Computed values

According to optB86b-vdW, AuCu5Sn6 [P-3m1] has a density of states within about 0.4 eV of the Fermi energy of 0.329 states/eV per atom. According to DFT (PBEsol), SnSi3O8 [P2/m] (+0.75% uniaxial strain along [001]) has an ε(0) of 12. At the DFT (PBE) level, ScInO3 [R3c] shows a m_h* (harmonic average over directions) of 1.806 m0. According to r2SCAN meta-GGA, RbFePBr [Cc] (remark: doubtful) has a calculated VBM–CBM gap of 0.0 eV. At the r2SCAN meta-GGA level, RhCoPt2 [C2/m] shows a calculated VBM–CBM gap of 0.0 eV. According to DFT (PBE), an ultrathin sheet of SnBiSbTe4 has an effective mass of electrons of 0.11 m0. According to r2SCAN+D3(BJ), B4N3P [P-6m2] (remark: doubtful: the gap is so narrow that the bands may be inverted) has an effective mass of electrons of 0.04 m0. At the HSE06@PBE level, Ga5InN6 [P3m1] (+1% biaxial strain in the (0001) plane, other dimensions held) shows a calculated direct band gap of 1.903 eV. According to r2SCAN+rVV10, CdSnO2 [P4mm] (on the lattice of MgSnO2) has a calculated VBM–CBM gap of 0.6 eV. According to DFT (PBE), BaZnOSe [Pm] (-3% biaxial strain in the (001) plane) has a unit-cell parameter a of 7.006 angstrom, a b lattice parameter of 3.727 angstrom, a unit-cell parameter c of 13.82 angstrom, a ρ_calc of 5.500 g/cm3, a mean nearest-neighbour (NN) spacing of 2.267 angstrom and a shortest bond length from Zn to its first coordination sphere of 1.894 angstrom. At the PBE+D3(BJ) level, InGa3Se2S2 [P3m1] (-3% uniaxial strain along [1-100]) shows a mean atomic volume of 24 Å³/atom. According to PBE+D3(BJ), 2H-tungsten diselenide (+1.2% biaxial strain in the (0001) plane) has a mean atomic volume of 20 Å³/atom. Experimentally, unstrained WSe2 (P63/mmc) has a volume of 20.15 Å³/atom (diffraction).